Computed values

formula, space group, case, method, remark, result, observed
wolframite-type GaTaO₄, -, +1% biaxial strain in the (010) plane, DD-RSH-CAM, -, calculated smallest direct gap 6.575 eV, -
SbSe2, P-3m1, -, revTPSS, doubtful: it includes the strain energy of another functional's geometry, formation energy -0.19 eV/atom, -
cubic SrTiO₃, Pm-3m, -, DFT (r2SCAN), -, calculated smallest direct gap 2.628 eV, "smallest direct gap 3.75 eV (perovskite, ellipsometry)"
CdGa₂O₄ spinel, -, at 4 GPa, DFT (r2SCAN), -, hole mass (harmonic mean over directions) 1.466 m_e, -
orthorhombic K₂MnSe₂, Ibam, -, hybrid DFT (HSE06), not the ground state, magnetic moment 1.00 μB/atom, -
NbCuTe2, P21/m, -, PET-OMat-S (machine-learned potential), -, volume 22.9 Å³/atom, -
hexagonal ZrAuGa, P-6m2, -, DFT-LDA, -, density of states within about 0.4 eV of the Fermi level 0.444 states/eV per atom, -
SbNi2GaO6, R3, -, DFT (r2SCAN), -, magnetic moment 0.00 μB/atom, -